## MgV2O5 (space group Cmcm)
r²SCAN+U results
bulk modulus B0: 111 GPa

## Ag3F6Na3O6W2 (space group R-3)
r²SCAN with independent particles and HSE06's gap, where absorption reaches 1 per μm results
remark: by direct transitions alone, 0.39 eV above the indirect gap
optical absorption edge taken at α = 1 μm⁻¹: 4.41 eV

## CaIn10O16 (space group R3m)
r2SCAN results
ΔHf: -1.87 eV/atom

## Bi2Mg2Yb (space group P-3m1), temperature: 300
Boltzmann equation in PBEsol results
remark: without scattering by electrons
average lattice thermal conductivity at 300 K from the Boltzmann transport equation (PBEsol): 3.22 W/m·K
smallest principal value of the PBEsol BTE lattice thermal conductivity tensor at 300 K: 2.93 W/m·K
κL,max/κL,min at 300 K from the PBEsol phonon BTE: 1.30
experiment: thermal conductivity 2.62 W/(m K) (polycrystal, 295 K, less the electrons' part, measured total less Wiedemann-Franz electronic part)

## Ba3Ru2O7 (space group I4/mmm)
Meep, on r²SCAN results
wire-grid polarizer extinction ratio at 248 nm: 16.3 dB
wire-grid transmission for the passed polarisation at 248 nm: 58 %

## Au3Ni (space group P4/mmm), (001) face
r²SCAN+rVV10 results
surface energy per unit area: 1.47 J/m^2

## GaPr3Se2 (space group Immm)
Boltzmann equation in r²SCAN results
remark: without scattering by electrons; metallic, and in good metals electrons carry most of the heat; the lattice part leaves out scattering by electrons, so may be too high
κL,max/κL,min at 300 K (r2SCAN, BTE): 1.46
κ_lat along the lowest-conductivity axis (T = 300 K, r²SCAN): 11.9 W/m·K
directionally averaged lattice thermal conductivity κL at 300 K from the r2SCAN phonon BTE: 14.22 W/m·K

## TmVO4 (space group I41/amd)
PBEsol results
volume: 12.7 Å3/atom
experiment: volume 12.66 Å³/atom (diffraction)